Formula & Symmetry & Method & Atomic volume [Å³ per atom] & measured \\
\hline
ordered Ba₀.₅Ca₀.₅AuAl & No. 164 & r2SCAN & 25.3 & - \\
R-phase TiNi & No. 147 & r2SCAN & 13.3 & volume = 13.66 Å³/atom (diffraction) \\
Pd₄AgZn₅ & No. 123 & r2SCAN & 14.3 & - \\
Y₂Pt₃CuSi₄ & No. 115 & r2SCAN & 16.9 & - \\